LuTiSi (P4/nmm): calculated and measured properties

Lattice constant c: calculated: PBE 7.4 Å; r2SCAN 7.373 Å | lab: 7.379 Å (powder X-ray diffraction)
Lattice constant a: calculated: PBE 3.98 Å; r2SCAN 3.971 Å | lab: 3.974 Å (powder X-ray diffraction)